{"compound": "cubic barium zirconate", "system": "under biaxial strain of -2% in the (111) plane", "method": "HSE06@PBE", "calculated minimum vertical band gap [eV]": 5.111, "measured": "unstrained BaZrO3 (cubic perovskite, Pm-3m): smallest direct gap 4.89 eV (UV-visible transmittance)"}
{"compound": "Cd2Zn3Se3Te2", "space_group": "R3m", "method": "MACE-MPA-0 (machine-learned potential)", "remark": "without LO-TO splitting", "highest-frequency Γ mode without LO–TO splitting [cm^-1]": 212}
{"compound": "Ba₂Pd₇Hg₃O₁₄", "space_group": "C2/m, No. 12", "system": "+2.4% uniaxial deformation along [001], cell otherwise fixed", "method": "PBE", "electronic density of states near the Fermi level (within about 0.4 eV) [states/eV per atom]": 0.197, "E_strain [meV per atom]": 5.492, "σ (uniaxial, tension positive) [GPa]": 4.869}
{"compound": "body-centered cubic germanium", "space_group": "Im3̄m, No. 229", "system": "pressurized to 0.5 GPa", "method": "MACE-MPA-0 (machine-learned potential)", "average volume per atom [Å³/atom]": 19.4, "measured": "Ge (Fd-3m) at ambient pressure: volume 22.63 Å³/atom (diffraction)"}